monoclinic Sc₂GeSiO₇ in Cm, biaxial ε∥ = -3%, (001) plane
functional: rigid-ion Morse (force field)
V/N: 11.7 Å³/atom

trigonal CdMnS₂ in P3m1
functional: GGA-PBE
remark: not the ground state
V/N: 24.2 Å³/atom

tetragonal PbGa₂Te₄ in I4̄m2, external pressure of 3 GPa
functional: GGA-PBEsol
V/N: 27.7 Å³/atom

tetragonal Bi₂OS₂ in P4/nmm
functional: r2SCAN+D3(BJ)
V/N: 21.7 Å³/atom

rhombohedral ordered In₀.₂Ga₀.₈Sb in R3m, biaxial ε∥ = +2%, (0001) plane
functional: PET-OMat-S (machine-learned potential)
V/N: 32.3 Å³/atom

rhombohedral NiClI in R3m, external pressure of 1 GPa
functional: PBE+D3(BJ)
V/N: 23.0 Å³/atom

monoclinic In₄TeSeS₂ in Pm
functional: GGA-PBEsol
V/N: 25.9 Å³/atom

trigonal NbWSe₃Te in P3m1
functional: PBE+D3(BJ)
V/N: 21.5 Å³/atom

fluorite RuO₂
functional: GFN1-xTB (tight binding)
V/N: 10.0 Å³/atom
lab value: RuO2 (P42/mnm): volume 10.46 Å³/atom (diffraction)

tetragonal AgPb₃ in I4/mmm, biaxial ε∥ = -0.75%, (100) plane
functional: GGA-PBEsol
V/N: 26.5 Å³/atom

tetragonal NbCrN in P4/nmm, biaxial ε∥ = +1.2%, (001) plane
functional: GGA-PBE
V/N: 11.4 Å³/atom
lab value: unstrained NbCrN (P4/nmm): volume 11.36 Å³/atom (diffraction)

BAlNSb in Pmc21
functional: GGA-PBE
V/N: 18.5 Å³/atom